First-principles data

[r²SCANh] thio-LISICON Li4GeS4, on the r2SCAN structure: calculated bandgap energy = 3.60 eV [measured: band gap 4.13 eV (orthorhombic)]
[r²SCANh] pseudo-hollandite TlCr5Se8: calculated bandgap energy = 1.01 eV
[BEEF-vdW] NbCo3 in P63mc, #186: a = 4.739 Å, c lattice constant = 15.594 Å
[r²SCANh] CsCl-type RuGa: net spin moment = 0.18 μB per atom
[r²SCANh] IrS2 in Pnma, #62: a = 19.836 Å, cell parameter along the b axis = 3.571 Å, c lattice constant = 5.636 Å [measured: a = 19.791, b = 3.567, c = 5.624 Å (diffraction, on the paper's own axes)]
[optB88-vdW] spinel CoCr2O4: volume = 10.3 Å³/atom [measured: volume 10.34 Å³/atom (diffraction)]
[AM05] Ni2TiAl in Fm-3m, #225: net spin moment = 0.00 μB per atom
[rVV10] Ni3V2O8 in Cmce: a = 5.946 Å, cell parameter along the b axis = 11.505 Å, c lattice constant = 8.273 Å [measured: a = 5.927, b = 11.377, c = 8.233 Å (orthorhombic Kagome-staircase, 300 K, Cmca setting, powder XRD, on the paper's own axes)]
[HSE06+D3] Rb2In2(Te4O10)(TeO3)2 in P-1: calculated bandgap energy = 4.34 eV
[vdW-DF-cx] LiBH4 in Pnma: a = 7.167 Å, cell parameter along the b axis = 4.375 Å, c lattice constant = 6.606 Å
[OFR2] δ-VN: net spin moment = 0.00 μB per atom
[HSE06+D3] SmCrO3 in Pnma, #62: heat of formation = -3.14 eV atom⁻¹